DFT results

* NiCoC2O6 (R-3): DFT (PBE) largest local magnetic moment (spin contribution) 2.568 μB
* CrMn3Zn4 (P4/mmm): DFT (PBEsol) (remark: not the ground state) largest local magnetic moment (spin contribution) 2.906 μB
* Ca3MnO4 (calcium manganese oxide) (C2/m), +1% biaxial strain parallel to (010): LDA+U largest local magnetic moment (spin contribution) 4.580 μB, elastic strain energy 2.132 meV/atom, average of the two in-plane principal stresses (tension taken as positive) 2.703 GPa
* Mo4InSe8 (molybdenum indium selenide) (F-43m), +1.5% strain applied along the [110] axis: DFT (PBEsol) (remark: doubtful: the cells may differ in a second way, such as a distortion that only some of them made, so their differences needn't come from the stated change) largest local magnetic moment (spin contribution) 0.192 μB, elastic strain energy -1.689 meV/atom, axial stress under uniaxial loading (tensile positive) 0.781 GPa
* rhombohedral FeBiO3 (R3c), +2% strain applied along the [0001] axis: PBE+U largest local magnetic moment (spin contribution) 4.128 μB [expt.: FeBiO3 (R3c): ordered moment = 3.9 μB (for Fe, give or take 0.2, including the spin that spreads onto neighbouring oxygen, at 5 K, by inelastic neutron scattering, on a single crystal)]
* Na2CoSnO4 (sodium cobalt tin oxide) (C2/m), +2% biaxial strain parallel to (001): HSE06 hybrid DFT largest local magnetic moment (spin contribution) 2.643 μB
* K2MnF6 (potassium manganese fluoride) (Fm-3m): DFT (PBEsol) largest local magnetic moment (spin contribution) 2.700 μB
* NiBr2 (nickel bromide) (P-3m1), under 3 GPa pressure: HSE06 hybrid DFT largest local magnetic moment (spin contribution) 1.629 μB [expt.: NiBr2 (CdCl2 type, R-3m) at ambient pressure: ordered moment = 2 μB (for Ni)]
* Mn5O8 (C2/m): TPSS largest local magnetic moment (spin contribution) 3.961 μB [expt.: ordered moment = 2.4 μB (for Mn, 9 K, neutron powder diffraction)]
* K4MnZn3F12 (potassium manganese zinc fluoride) (R-3m): PBE+U largest local magnetic moment (spin contribution) 4.670 μB
* Ni, AFM stacking of FM (001) layers: DFT (PBEsol) largest local magnetic moment (spin contribution) 0.000 μB, total energy minus that of the run with ferromagnetic starting moments 51.72 meV per Ni atom [expt.: Ni (Fm-3m): ordered moment = 0.6 μB (for Ni, reduced to saturation at 0 K)]
* KCrO2 (potassium chromium oxide) (C2/m): DFT (PBE) largest local magnetic moment (spin contribution) 2.956 μB